Calculated properties

InAlPSb (space group P3m1), +1.5% biaxial strain in the (11-20) plane by PBEsol (remark: without LO-TO splitting) → ω_max(Γ) 391 cm^-1
GaAl2N3 (space group P-3m1), (10-10)-plane biaxial strain: +3.6% by PBEsol (remark: without LO-TO splitting) → ω_max(Γ) 717 cm^-1
LaYO3 (space group P3m1), -0.5% biaxial strain in the (10-10) plane by PBEsol (remark: without LO-TO splitting) → ω_max(Γ) 494 cm^-1
SnS2, sheet, +4% uniaxial strain along a shortest lattice vector, other dimensions held by PBE (remark: without LO-TO splitting) → ω_max(Γ) 330 cm^-1
MgSiN2 (magnesium silicon nitride) (space group R3m), (0001)-plane biaxial strain: +3% by PET-OMat-S+D3(BJ) (machine-learned potential) (remark: without LO-TO splitting) → ω_max(Γ) 1012 cm^-1 [experimental value: unstrained MgSiN2 (wurtzite-derived orthorhombic, Pna21): highest zone-centre phonon 1026 cm⁻¹ (powder, Raman)]
CuCoNi2 (space group R-3m) by EAM (force field) (remark: without LO-TO splitting) → ω_max(Γ) 312 cm^-1
SnGe6Pb (space group P3m1) by SevenNet-0 (machine-learned potential) (remark: without LO-TO splitting) → ω_max(Γ) 200 cm^-1
ScNbCl8 (space group P2) by PBE+D3(BJ) (remark: without LO-TO splitting) → ω_max(Γ) 411 cm^-1
ordered ZnS0.5Te0.5 (space group R3m) by MACE-MPA-0 (machine-learned potential) (remark: without LO-TO splitting) → ω_max(Γ) 260 cm^-1
rock-salt VC (space group Fm-3m), +1.6% biaxial strain in the (001) plane by GFN1-xTB (tight binding) (remark: without LO-TO splitting) → ω_max(Γ) 463 cm^-1
rock-salt barium monoselenide by PBEsol (remark: without LO-TO splitting) → ω_max(Γ) 107 cm^-1 [experimental value: highest zone-centre phonon 100 cm⁻¹ (infrared reflection TO mode)]
HgMnS2 (space group P3m1) by MACE-MPA-0 (machine-learned potential) (remark: not the ground state; without LO-TO splitting) → ω_max(Γ) 279 cm^-1
Ba2TiRuO6 (space group P4/mmm) by PBE (remark: without LO-TO splitting) → ω_max(Γ) 602 cm^-1
BN, sheet by PBE (remark: without LO-TO splitting) → ω_max(Γ) 1346 cm^-1
4H-carborundum, uniaxial strain ε = +1% along [11-20] by GFN1-xTB (tight binding) (remark: without LO-TO splitting) → ω_max(Γ) 756 cm^-1 [experimental value: unstrained SiC (3C (zinc blende), F-43m): highest zone-centre phonon 797.5 cm⁻¹ (292 K, FTIR reflectance)]
TiMo (space group Pm-3m) by PBEsol (remark: without LO-TO splitting) → ω_max(Γ) 249 cm^-1
ordered Ge0.375Si0.625 (space group Pmm2) by PBEsol (remark: without LO-TO splitting) → ω_max(Γ) 475 cm^-1
WMoO6 (space group P4mm) by PBE (remark: without LO-TO splitting) → ω_max(Γ) 990 cm^-1
B4PAsSb2 (space group Cm) by PET-OMAD-S (machine-learned potential) (remark: without LO-TO splitting) → ω_max(Γ) 732 cm^-1
MoSSe, 2D slab by SevenNet-0 (machine-learned potential) (remark: without LO-TO splitting) → ω_max(Γ) 422 cm^-1
NiCl2 (nickelous chloride), 2D slab, in-plane ε_xx = ε_yy = -1.2% by PBE (remark: without LO-TO splitting) → ω_max(Γ) 275 cm^-1
ordered Si0.75Sn0.25 (space group P-4m2), (001)-plane biaxial strain: +1.6% by MACE-MPA-0 (machine-learned potential) (remark: without LO-TO splitting) → ω_max(Γ) 387 cm^-1
ordered Cd0.5Zn0.5Te (space group P3m1), (0001)-plane biaxial strain: +0.5% by PET-MAD-S 1.6 (machine-learned potential) (remark: without LO-TO splitting) → ω_max(Γ) 174 cm^-1
Pd5AlI2, sheet, -1.5% uniaxial strain in its plane, at right angles to a shortest lattice vector by MACE-MPA-0 (machine-learned potential) (remark: without LO-TO splitting) → ω_max(Γ) 244 cm^-1
YInGa2O6 (space group R3) by MACE-MPA-0 (machine-learned potential) (remark: without LO-TO splitting) → ω_max(Γ) 613 cm^-1
hcp elemental iron (space group P63/mmc) by PBE (remark: without LO-TO splitting) → ω_max(Γ) 326 cm^-1
SnSi13 (space group R3) by PBEsol (remark: without LO-TO splitting) → ω_max(Γ) 501 cm^-1
NbTa5IrPt (space group Pmm2) by PET-OMat-S (machine-learned potential) (remark: without LO-TO splitting) → ω_max(Γ) 281 cm^-1
ordered Sn0.3Si0.7 (space group R3m), -2.4% biaxial strain parallel to (0001), zero out-of-plane strain by PBEsol (remark: without LO-TO splitting) → ω_max(Γ) 485 cm^-1
TiSiO4 (titanium orthosilicate) (space group F-43m), initial space group I-4 by PBEsol (remark: without LO-TO splitting) → ω_max(Γ) 1071 cm^-1
LuZnSn (space group Ima2) by SevenNet-0 (machine-learned potential) (remark: doubtful: it relaxed to a cell whose proportions differ from the given one's by over 8%; without LO-TO splitting) → ω_max(Γ) 198 cm^-1
Ge2Si (space group I-4m2), (001)-plane biaxial strain: -1% by LDA (remark: without LO-TO splitting) → ω_max(Γ) 409 cm^-1